Computed values

NbPdSi in Pnma, No. 62
functional: DFT (r2SCAN)
incompressibility: 209 GPa

K2Fe2O(BO3)2 in P321
functional: r²SCAN+U
D_calc: 2.82 g/cm3
formation energy with respect to competing phases: 18 meV per atom

AlSb in F-43m
functional: r²SCANh
volume per atom: 29.3 A^3/atom
experiment: volume = 28.86 Å³/atom (diffraction)

Mg₈Cd₁₅GeS₂₄ in P1, No. 1
functional: r²SCANh
calculated E_gap with SO coupling: 1.87 eV
D_calc: 3.86 g/cm3
formation energy with respect to competing phases: 34 meV per atom

AgZn2AlS4 in I-42m
functional: DFT (r2SCAN)
incompressibility: 75 GPa

C54 TiGe2 in Fddd
functional: DFT (LDA)
magnetization M: 0.00 Bohr magnetons per atom

BaCa₂Zn₂ in Cmmm, No. 65
functional: DFT (r2SCAN)
magnetization M: 0.00 Bohr magnetons per atom

Ti₂InN MAX phase
functional: DFT (r2SCAN)
maximum zone-center phonon frequency without the nonanalytic correction: 575 1/cm

Ga2Te5 in C2/m
functional: r²SCAN+rVV10
D_calc: 5.76 g/cm3
formation energy with respect to competing phases: 7 meV per atom
atomisation energy per atom: 2.94 eV/atom
experiment: Ga2Te5 (tetragonal, I4/m): density = 5.85 g/cm³

AgZnGaSe₃ in I4̄2d, No. 122, (105) surface
functional: DFT (r2SCAN)
surface energy per unit area: 0.38 J/m2

Na₂MnAs₂ in Ibam, No. 72, (010) surface
functional: RPBE
remark: on (010), next to As, Mn and Na
DFT-RPBE N₂ dissociation barrier relative to the adsorbed molecule: 2.31 eV
DFT-RPBE N₂ dissociation barrier starting from the gas-phase molecule: 2.24 eV
RPBE energy of N₂ fragments coadsorbed on neighboring sites: 1.65 eV
RPBE energy of the N₂ dissociation transition state relative to the gas-phase molecule and clean surface: 2.235 eV

BiRhTe in P2₁3, No. 198
functional: hybrid DFT (HSE06)
calculated bandgap energy: 0.38 eV